DFT (r2SCAN) run on leucophane (BeCaNaSi2O6F) finished: average volume per atom = 11.3 A^3/atom [experimental value: volume = 11.42 Å³/atom (diffraction)]
DFT (r2SCAN) run on InAuTm (P-62m) finished: λ at the reflectance dip = 440 nm, reflectance at the local minimum of the reflection spectrum = 45 %
r2SCAN+rVV10 run on C12H14Cl2 (P2_1/c) finished: computed energy band gap = 2.24 eV
DFT (r2SCAN) run on Pd3CaGe (P4mm) finished: closest Pd–Ge contact distance = 2.36 Å, closest Ca–Pd contact distance = 3.01 Å
DFT (r2SCAN) run on TaCuGe (Pnma) finished: imaginary dielectric function ε_2 (interband only) at 3 eV = 15, imaginary dielectric function ε_2 (interband only) at 5 eV = 11
DFT (r2SCAN) run on Nb5Ti5As6 (Amm2) finished: imaginary dielectric function ε_2 (interband only) at 0.5 eV = 98, imaginary dielectric function ε_2 (interband only) at 0.75 eV = 56, imaginary dielectric function ε_2 (interband only) at 1 eV = 44, imaginary dielectric function ε_2 (interband only) at 1.25 eV = 38, imaginary dielectric function ε_2 (interband only) at 1.5 eV = 36, imaginary dielectric function ε_2 (interband only) at 2 eV = 24
DFT (r2SCAN) run on SnZnMg (P6_3mc) finished: unscreened Drude ħω_p = 4.23 eV, smallest eigenvalue of the unscreened plasma frequency tensor = 4.17 eV, lowest plasmon frequency = 12.90 eV, α_s (opaque sample) = 39 %, visible transmittance T_vis at a film thickness of 10 nm = 6 %, width of the hyperbolic frequency range = 0.00 eV
DFT (r2SCAN) run on Pd6La5 (Cmmm) finished: real part of the dielectric function at 633 nm = 1.0, dielectric loss factor ε″ at 633 nm wavelength = 16